Calculated properties

crystal, space group, case, experiment, theory, result
HfGeSiO6, P2, -, -, HSE06@PBE, computed band gap 6.01 eV
Fe3PtNi8, Pmmm, -, -, PBEsol, formation energy -0.10 eV/atom
InSc3N4, P-6m2, shear strain of +0.75% between the [11-20] and [0001] directions, -, PBE+D3(BJ)-ATM, computed band gap 1.30 eV
rhombohedral GeTe, -, external pressure of 2 GPa, GeTe (Fm-3m) at ambient pressure: volume 27.27 Å³/atom (diffraction), PBEsol, volume 26.0 Å³/atom
PdNiGe2, P2_1/m, (010) plane strained biaxially by +3%, -, PBEsol, longest distance from Ge to its first shell of neighbours 2.763 Å; strain normal to the (010) plane -4.873 %
Cs3FeNi2F9, P6_3/mmc, -, -, PBE+U, volume 16.3 Å³/atom
PdPtTe2, P-3m1, -, -, r2SCAN, volume 21.8 Å³/atom
MgMoO4, Cmcm, -, -, PBEsol, transverse speed of sound in a polycrystal 3.241 km/s; elastic Debye temperature 453.5 K
Al2SeS, Pmn2_1, -, -, HSE06@PBE, computed band gap 2.47 eV
InAlSb2, P-4m2, (001) plane strained biaxially by -2.25%, -, PBE, "energy relative to the unstrained cell 7.266 meV/atom; mean in-plane stress, positive in tension -1.620 GPa"
ScTeCl, -, "2D sheet, -1% uniaxial strain along the shortest lattice vector", -, r2SCAN+rVV10, ionization potential 7.27 eV
GeBi4Te7, P-3m1, -1.5% uniaxial deformation along [1-100], -, rVV10, "energy relative to the unstrained cell 1.174 meV/atom; uniaxial stress, positive in tension -0.724 GPa"